Calculated properties

Compound; Space group; System; Functional; Remark; Result; measured
orthorhombic K3CuCrO4; Cmcm; -; PBE+U; -; largest atomic spin magnetic moment 3.570 μB; -
SrMn3Ge4O12; Im-3; -; r2SCAN; -; largest atomic spin magnetic moment 4.560 μB; -
tetragonal MnFePdNi5; P4/mmm; -; WC; -; largest atomic spin magnetic moment 3.345 μB; -
tetragonal magnesium ferrite; I41/amd; -; SCAN; -; largest atomic spin magnetic moment 4.112 μB; MgFe2O4 (spinel, Fd-3m): ordered moment = 3.89 μB (for Fe, Fe3+ on tetrahedral A site, 14 mol% Mg on A sites, neutron diffraction)
monoclinic LiMn2N2F2; Cm; +1% biaxial strain in the (001) plane; PBE+U; not the ground state; largest atomic spin magnetic moment 4.097 μB; -
rhombohedral caesium manganese chloride; R-3m; +3% uniaxial strain along [1-100]; r2SCAN; not the ground state; largest atomic spin magnetic moment 4.522 μB; -
orthorhombic CeNO4; Cmcm; -1.5% uniaxial strain along [100]; PBE; -; "largest atomic spin magnetic moment 0.537 μB; energy relative to the unstrained structure 0.900 meV per atom; σ_uniaxial (tensile > 0) -0.956 GPa"; -
orthorhombic FeAlF5; Immm; -; PBE+U; -; largest atomic spin magnetic moment 3.388 μB; -
hexagonal LaCeBr6; P-6; +2% uniaxial strain along [11-20]; PBE+D3(BJ)+U; -; largest atomic spin magnetic moment 0.990 μB; -
NiGaF5; Cmcm; -; PBE+U; -; largest atomic spin magnetic moment 1.860 μB; -
Cs2MnS2; Ibam; -; PBE; not the ground state; largest atomic spin magnetic moment 4.075 μB; -
orthorhombic VZrN2Cl; F222; -; PBEsol+U; -; largest atomic spin magnetic moment 1.932 μB; -
rhombohedral CoMn3O7; R-3; -; PBE+U; -; largest atomic spin magnetic moment 3.160 μB; -
Sr3Co2O5Cl2; I4/mmm; -; PBEsol; doubtful; largest atomic spin magnetic moment 1.234 μB; -
Hg2V2OF6; I41/amd; -; PBE+U; -; largest atomic spin magnetic moment 2.300 μB; -
Li3CoNi4O8; C2/m; -; PBE+U; -; largest atomic spin magnetic moment 1.710 μB; -
trigonal Ba3Nb2CrO9; P-3m1; -; PBE+U; -; largest atomic spin magnetic moment 2.790 μB; -
CrCl3; -; sheet; LDA; -; largest atomic spin magnetic moment 2.693 μB; -
alpha-ferric fluoride; -; -; PBEsol; not the ground state; largest atomic spin magnetic moment 3.951 μB; ordered moment = 4.45 μB (rhombohedral, for Fe, neutron diffraction)
triclinic BaMnP2O7; P-1; -; r2SCAN; -; largest atomic spin magnetic moment 4.570 μB; -
O3-type NaCrS2; R-3m; -3% biaxial strain in the (0001) plane, other dimensions held; PBE; -; largest atomic spin magnetic moment 2.680 μB; unstrained NaCrS2 (R-3m): ordered moment = 2.48 μB (for Cr, powder neutron diffraction)
rhombohedral Sr2Rh3Ni6; R-3c; -; PBE; -; largest atomic spin magnetic moment 0.420 μB; -
tetragonal YFeGa3; P4/mmm; -; PBE; -; largest atomic spin magnetic moment 1.800 μB; -
rhombohedral Co6VO8; R-3m; -; PBE+U; -; largest atomic spin magnetic moment 2.670 μB; -
cubic Ba2SrIrO6; Fm-3m; -2% uniaxial strain along [001]; PBEsol; not the ground state; "largest atomic spin magnetic moment 0.000 μB; energy relative to the unstrained structure 5.036 meV per atom; σ_uniaxial (tensile > 0) -4.910 GPa"; -
RbYCr2O6; P4/mmm; -3.6% uniaxial strain along [100]; HSEsol; -; largest atomic spin magnetic moment 1.814 μB; -
iron thiophosphate; -; free-standing 2D crystal; PBE+U; -; largest atomic spin magnetic moment 3.519 μB; -
Li2CoMn3O8; R-3m; -; HSE06; -; largest atomic spin magnetic moment 2.372 μB; -
orthorhombic EuNi5P3; Cmcm; -; PBE+U; -; largest atomic spin magnetic moment 6.680 μB; -
A-type gadolinium sesquioxide; -; -; r2SCAN; -; largest atomic spin magnetic moment 6.750 μB; -
tetragonal strontium nickel molybdate; I4/m; +2% uniaxial strain along [100]; r2SCAN; -; largest atomic spin magnetic moment 1.673 μB; Sr2NiMoO6 (I4/m): ordered moment = 1.88 μB (for Ni, at 20 K, by neutron diffraction, on a powder)
hexagonal ZrVS4; P-6m2; -; HSE03; -; largest atomic spin magnetic moment 1.176 μB; -